Computed values

ZnBeS2 (Pmc21, #26), (010) face, 18.8 Å thick film
functional: HSEsol
ionization potential: 6.64 eV

ZnHg2STe2 (P3m1, #156), (11-20) face, 6.5 Å thick film
functional: DFT (PBEsol)
ionization potential: 5.28 eV

CoAgF4 (Cmmm, #65), (010) face, 14.5 Å thick film
functional: PBEsol+U
remark: not the ground state
ionization potential: 7.17 eV

K2SCl4Br2 (I4/m, #87), (101) face, 22.7 Å thick film
functional: DFT (PBEsol)
ionization potential: 6.21 eV

AgLiSO4 (I-4, #82), (100) face, 10.1 Å thick film
functional: WC
ionization potential: 6.56 eV

AcFBrI, chlorine atom occupying a fluorine lattice site (Cl_F) in a sheet, 1 of 9 replaced
functional: SOGGA
ionization potential: 6.76 eV

InAs (indium(III) arsenide) (P42/mnm, #136), (001) face, 10.8 Å thick film
functional: DFT (PBEsol)
ionization potential: 4.84 eV
experimental value: InAs (F-43m): ionisation energy 5.31 eV (photothreshold)

GaKSe2 (C2/c, #15), (001) face, 16.1 Å thick film
functional: r2SCAN meta-GGA
ionization potential: 5.59 eV

CdBr2 (cadmium(II) bromide), thallium atom occupying a cadmium lattice site (Tl_Cd) in a sheet, 1 of 12 replaced
functional: HSE06 hybrid DFT
ionization potential: 6.65 eV

ordered In0.75Ga0.25Se0.75S0.25, neutral missing selenium atom (v_Se) (site 3 of 3) in a sheet, 32-atom host supercell
functional: r2SCAN+D3(BJ)-ATM
remark: doubtful
ionization potential: 5.78 eV

Pb2OF2 (P42/nmc, #137), (100) face, 8.2 Å thick film
functional: HSE06 hybrid DFT
ionization potential: 7.06 eV

Gd2O3 (gadolinium(III) oxide), (11-20) film, film thickness ~7 Å
functional: r2SCAN meta-GGA
ionization potential: 4.21 eV

Zn2NBr (Pna21, #33), (100) face, 6.2 Å thick film
functional: HISS+SOC
ionization potential: 6.68 eV

Sn5S6 (C2/m, #12), (010) face, 11.2 Å thick film
functional: HISS
ionization potential: 5.47 eV

orthorhombic calcium tin oxide, (100) face, 5.7 Å thick film
functional: DFT-LDA
ionization potential: 5.91 eV
experimental value: CaSnO3 (Pnma): ionisation energy 8.207 eV (film, 17 nm, in situ UPS)

Bi2S2Se (Immm, #71), (010) face, 13.8 Å thick film
functional: HISS
ionization potential: 5.90 eV